Calculated properties

trimanganese silicide in I4mm, tetragonal / r2SCAN / density: 6.36 g/cm³ / crystal binding energy relative to isolated atoms: 3.81 eV atom⁻¹ / Fermi-level density of states: 0.609 per eV per atom [experimental value: Mn3Si (cubic, Fm-3m): density 6.6 g/cm³]
Cu2AlBS4 in I-4 / HSE06 / magnetic moment per atom: 0.00 μB per atom
WIr2 in Pnma, orthorhombic / r2SCAN / density: 21.52 g/cm³ / energy above the convex hull of competing phases: -22 meV/atom / crystal binding energy relative to isolated atoms: 7.76 eV atom⁻¹ / Fermi-level density of states: 0.24 per eV per atom
BaRh8Ga6Bi2 in Immm, orthorhombic / r2SCAN / density: 9.79 g/cm³ / energy above the convex hull of competing phases: 1 meV/atom / crystal binding energy relative to isolated atoms: 4.62 eV atom⁻¹ / Fermi-level density of states: 0.23 per eV per atom
Sr2Fe2O5 in Ima2, orthorhombic / r2SCAN+U / B_0: 128 GPa
Pb3HgRu4O14 in R-3m, rhombohedral, neutral V_O center, at the O-rich extreme / PBEsol / formation energy: 0.64 eV
Pb35Bi2Ti11O72 in Pm, monoclinic / r2SCAN+rVV10 / V/N: 15.3 A^3/atom
Ag7Hg4AlSn3TcTe8Se8 in P1, triclinic / r2SCAN+rVV10 / maximum local magnetic moment: 0.80 μB / magnetisation μ_0M: 0.01 T
FeCo2Si3 in P212121, orthorhombic, (201) facet / r2SCAN / WF: 4.82 eV
Li5CoIr3 in P-62m, hexagonal / r2SCAN / density: 10.43 g/cm³ / energy above the convex hull of competing phases: 280 meV/atom / crystal binding energy relative to isolated atoms: 3.76 eV atom⁻¹ / Fermi-level density of states: 0.44 per eV per atom
TlV4Se5S3 in Cm / r2SCAN / density: 4.65 g/cm³ / energy above the convex hull of competing phases: 31 meV/atom / crystal binding energy relative to isolated atoms: 4.16 eV atom⁻¹ / Fermi-level density of states: 0.12 per eV per atom
GaAlO3 in C2/m / r2SCAN / shear modulus G: 95 GPa / Young modulus: 245 GPa
YCo3Ni2 in P6/mmm, hexagonal / r2SCAN / density: 7.78 g/cm³ / crystal binding energy relative to isolated atoms: 4.75 eV atom⁻¹ / Fermi-level density of states: 0.905 per eV per atom
CoPdPt in R3m / r2SCAN / magnetic moment per atom: 0.93 μB per atom
Mn13Si2 in P-1, triclinic, (001) facet / RPBE (remark: on (001), next to Mn) / dissociation barrier of adsorbed N2 (RPBE): 0.88 eV / activation barrier E_a for dissociating gaseous N2 on the surface, calculated with the RPBE functional: 0.38 eV / final-state energy E_FS for N2 dissociation (adjacent fragments, RPBE): -1.58 eV / DFT-RPBE transition state energy for dissociative chemisorption of N2: 0.38 eV
witherite (barium carbonate) / r2SCAN / V/N: 15.3 A^3/atom [experimental value: volume 15.23 Å³/atom (298 K, diffraction)]
Mg3Sc2GeS4 in Cm, monoclinic / HSEsol / calculated VBM–CBM gap: 1.02 eV
tin(II) oxysulfate in P-421c, tetragonal / r2SCAN / r2SCAN high-frequency relative permittivity: 3.51
Mn6Ga2B in I4/mmm, tetragonal / r2SCAN / density: 6.58 g/cm³ / energy above the convex hull of competing phases: 70 meV/atom / crystal binding energy relative to isolated atoms: 3.64 eV atom⁻¹ / Fermi-level density of states: 0.45 per eV per atom
AlTiN2 in P4/mmm, tetragonal, neutral V_N center / r2SCAN / vacancy-induced change in total magnetic moment: 0.00 μB
Re3TcC2 in P63/mmc, hexagonal / r2SCAN / V/N: 11.4 A^3/atom
BaThAlP3 in Cmcm, orthorhombic / r2SCAN / V/N: 27.2 A^3/atom
C2/c ferrous metasilicate clinopyroxene / r2SCAN+U / shear modulus G: 40 GPa / Young modulus: 103 GPa [experimental value: FeSiO3 (ferrosilite): shear modulus 52 GPa (298 K, polycrystalline average)]
Chevrel-phase MgMo3Se4 in P-1, triclinic / HSE06 / calculated direct gap E_g^dir: 1.81 eV / calculated energy gap including spin-orbit interaction: 1.73 eV